Task: estimate the DFT-PBEsol result for CoAuIn₂ [Cmmm] (remark: doubtful: the average over energy may be far from the value at the Fermi level itself, and can even change the other way).
Answer: density of states within about 0.4 eV of the Fermi level 0.693 states/eV per atom and spin polarisation near the Fermi level -41.25 %

Task: estimate the DFT-PBEsol result for AuAl2 [P-3m1].
Answer: formation energy -0.24 eV/atom
When AuAl2 (α) is measured, the formation enthalpy is -126.4 kJ/mol.

Task: estimate the PBE+D3(BJ) result for AgSbOTe [P3m1].
Answer: volume 21.2 Å³/atom

Task: estimate the r²SCAN+D3(BJ) result for SiPCl [P1] (+1.6% [001] uniaxial strain).
Answer: longest distance from Si to its first shell of neighbours 2.148 Å and mean transverse strain -0.210 %

Task: estimate the DFT (LDA) result for VN [Fm-3m].
Answer: volume 8.3 Å³/atom
Experiment gives it a volume of 8.77 Å³/atom (diffraction).

Task: estimate the DFT-PBEsol result for In₃GaN₄ [Pm] ((010) in-plane biaxial strain of +2%).
Answer: lattice constant a 8.332 Å, lattice constant b 3.383 Å, lattice constant c 8.376 Å, density 6.631 g/cm³, mean distance to the nearest neighbour 2.079 Å and shortest distance from N to its first shell of neighbours 1.957 Å

Task: estimate the B3LYP result for TiSiC₂ [P4̄m2].
Answer: calculated band gap 2.00 eV

Q: What does HSE06@PBE give for In₂GaP₃ [Imm2] (uniaxial ε_[100] = +1.5%, ε_⊥ = 0)?
A: The calculated smallest direct gap is 1.690 eV.

Task: estimate the DFT (r2SCAN) result for B2PSb [R3m] (at 8 GPa).
Answer: volume 14.0 Å³/atom

Task: estimate the DFT-PBE result for copper indium oxide [R3m] (-0.75% [112̄0] uniaxial strain).
Answer: density of states within about 0.2 eV of the Fermi level 0.391 states/eV per atom, mean Fermi velocity 1.759 10⁵ m/s, energy relative to the unstrained cell -0.095 meV/atom and uniaxial stress, positive in tension -0.030 GPa

Task: estimate the LDA (VWN) result for Cs₂Ca₂Cl₅Br [Cmmm].
Answer: calculated band gap 4.81 eV

Q: What does DFT-PBEsol give for a two-dimensional crystal of WMoS₄ (uniaxial ΔL/L_0 = +1.5% along the in-plane direction orthogonal to a shortest lattice vector) (remark: doubtful)?
A: The hole mass (harmonic mean over directions) is 0.473 m_e.